Simulation summary

| formula | space group | case | theory | remark | result | measured |
|---|---|---|---|---|---|---|
| Mg15Si | P-6m2 | Si_i⁰ defect, Si-rich limit, 48-atom supercell | PBEsol | - | defect formation enthalpy ΔHf 0.49 eV | - |
| platinum(II) sulfide | P42/m | - | HSE06 | - | calculated E_gap 1.26 eV | PtS (P42/mmc): band gap = 1.4 eV (powder, diffuse reflectance) |
| Mg5Ni | P-62m | Co_Ni defect, substitution level 1/6 | PBEsol | doubtful | net magnetic moment of the simulation cell (spin only) 0.671 Bohr magnetons | - |
| BaN3Cl | P21/m | C_N defect (3-fold site), substitution level 1/18 | r2SCAN+D3(BJ)-ATM | - | energy of substitution 2.65 eV | - |